First-principles data

At the LDA level, MgPb4S3Se2 (space group Cm) shows a computed smallest direct gap of 0.916 eV.
At the WC level, Na2HgCl3 (space group P-3m1, No. 164) shows a formation energy of -1.37 eV per atom.
At the LDA level, TiV2NbSe8 (space group Cmm2, No. 35) (remark: doubtful: it includes the strain energy of another functional's geometry) shows a formation energy of -0.70 eV per atom.
At the HSE06@PBE level, ordered WS0.5Se1.5 (space group P3m1, No. 156) (-3.6% biaxial strain in the (0001) plane, other dimensions held) shows a computed smallest direct gap of 2.096 eV.
At the rev-vdW-DF2 level, Ge2Ti2Te5 (space group P-3m1) (+1% uniaxial strain along [11-20]) shows a mean transverse strain of -0.319 %.
According to PBEsol, Hf6C5 (space group C2/m, No. 12) has a shortest distance from Hf to its first shell of neighbours of 2.218 Å and a longest distance from Hf to its first shell of neighbours of 2.334 Å.
At the r2SCAN+D3(BJ)-ATM level, wurtzite InAs (space group P6_3mc, No. 186) shows a volume of 28.2 Å³ per atom. In experiments on InAs (F-43m), the volume is 27.79 Å³/atom (diffraction).
According to r2SCAN, ordered PbS0.2Te0.8 (space group I4/mmm, No. 139) (+1% biaxial strain in the (001) plane) has a computed band gap of 0.63 eV.
According to MACE-MPA-0 (machine-learned potential), YGaO3 (space group R32, No. 155) (R32 order with 57% unlike pairs) has a volume of 12.4 Å³ per atom.
At the PBE level, MgZn2-type Mo2Ni3Si shows a formation energy of -0.34 eV per atom.
According to SevenNet-l3i5 (machine-learned potential), L12 Ag3In (+1.5% biaxial strain in the (110) plane) has a lowest optical phonon at the zone centre (negative if imaginary) of 66.07 cm⁻¹.
According to r2SCAN, ordered Ba0.5Sr0.5FCl (space group Imma, No. 74) (-0.75% uniaxial strain along [001]) has a mean electron effective mass of 0.56 electron masses.
At the PBE level, ScMn5Sn2C2 (space group I4/mmm, No. 139) (-0.75% biaxial strain in the (110) plane) shows a computed band gap of 0.00 eV.
At the GFN1-xTB (tight binding) level, Ga5AlN6 (space group R3, No. 146) (+1.6% uniaxial strain along [0001]) shows an energy relative to the unstrained cell of 1.791 meV/atom and a uniaxial stress, positive in tension of 2.773 GPa.
According to vdW-DF, Li3In2Bi2 (space group C2/m, No. 12) has a density of states within about 0.2 eV of the Fermi level of 0.342 states/eV per atom.
At the LDA level, rock-salt TiN shows a bulk modulus of 326 GPa. In experiments on it, the bulk modulus is 292 GPa.
According to PBE, ordered Hf0.5Ti0.5O2 (space group I-4m2, No. 119) (+0.75% shear strain between [110] and [001]) (remark: doubtful: the cells may differ in a second way, such as a distortion that only some of them made, so their differences needn't come from the stated change) has a mean electron effective mass of 1.00 electron masses.
According to r2SCAN, Sc2LuAlO6 (space group P-6m2, No. 187) has a mean electron effective mass of 0.60 electron masses.
At the rigid-ion Morse (force field) level, pyrite-type SnO2 shows a volume of 11.1 Å³ per atom. In experiments on SnO2 (P42/mnm), the volume is 11.91 Å³/atom (diffraction).
At the MACE-MPA-0 (machine-learned potential) level, Na3AgO (space group Pm-3m, No. 221) (-1.6% biaxial strain in the (001) plane) shows a lowest optical phonon at the zone centre (negative if imaginary) of 79.69 cm⁻¹.
At the PBE level, NiCu2 (space group Fm-3m, No. 225) (remark: without LO-TO splitting) shows a highest zone-center phonon frequency of 252 cm⁻¹.
At the PBEsol level, InGaAlP3 (space group Cm, No. 8) shows a lattice constant a of 13.11 Å, a lattice constant b of 3.949 Å, a lattice constant c of 5.596 Å, a density of 3.860 g/cm³, a mean distance to the nearest neighbour of 2.385 Å and a β of the conventional cell of 115.2 °.
According to PBEsol, SmOCl (space group P4/nmm, No. 129) (+1.6% biaxial strain in the (110) plane) has a density of states within about 0.2 eV of the Fermi level of 2.408 states/eV per atom, a spin polarisation near the Fermi level of 100 %, a largest spin moment on one atom of 4.978 μB, an energy relative to the unstrained cell of 3.897 meV/atom and a mean in-plane stress, positive in tension of 2.141 GPa.
According to PET-OMat-S (machine-learned potential), ZrTa3Si4 (space group Pm) has a bulk modulus of 186 GPa.
At the PET-OMAD-S+D3(BJ) (machine-learned potential) level, K2PdCl4 (space group P4/mmm) (+1.5% biaxial strain in the (001) plane) shows a volume of 26.9 Å³ per atom. In the lab, unstrained K2PdCl4 (P4/mmm) shows a volume of 28.77 Å³/atom (diffraction).
According to rev-vdW-DF2, InBNAs (space group P3m1, No. 156) (remark: doubtful: the cell's symmetry or starting geometry may have kept it from a lower structure) has a density of 6.325 g/cm³, a mean distance to the nearest neighbour of 2.098 Å, a lattice constant a of 3.255 Å, a lattice constant c of 18.41 Å and a mean distance from the In site to its first shell of neighbours of 2.283 Å.
At the PBEsol level, Bi3Sb (space group R3m, No. 160) (+1% biaxial strain in the (0001) plane) shows a lowest optical phonon at the zone centre (negative if imaginary) of 48.67 cm⁻¹.
At the SevenNet-l3i5 (machine-learned potential) level, Cs4NbPtF12 (space group P-3m1, No. 164) shows a lowest optical phonon at the zone centre (negative if imaginary) of 22.95 cm⁻¹.
At the r2SCAN level, ZrPdSi4 (space group Amm2, No. 38) shows a density of states within about 0.2 eV of the Fermi level of 0.483 states/eV per atom.
At the MACE-MPA-0 (machine-learned potential) level, MnFePdNi5 (space group Amm2, No. 38) shows a formation energy of -0.10 eV per atom.
According to PBEsol, K2BiSbO6 (space group R3) (-3% biaxial strain in the (10-10) plane) has a volume of 15.9 Å³ per atom.
At the PBEsol level, GeSi2 (space group C2/m, No. 12) shows a computed band gap of 0.38 eV.